Formula, Symmetry, Case, Theory, Calculated band gap [eV], experiment
β-RuP4, #2, on the r2SCAN structure, LC-ωPBE, 6.6, "band gap 0.64 eV (h, triclinic, powder, 400 to 550 K, thermal gap, twice the resistivity activation energy, resistivity vs temperature)"
γ-CuI, F-43m, -, optB86b-vdW, 1.1, band gap 2.95 eV
ilmenite-type NiTiO3, -, -, HSEsol, 4.2, -
EuVO4 (europium vanadium oxide), #141, on the r2SCAN structure, hybrid DFT (HSE06), 3.3, -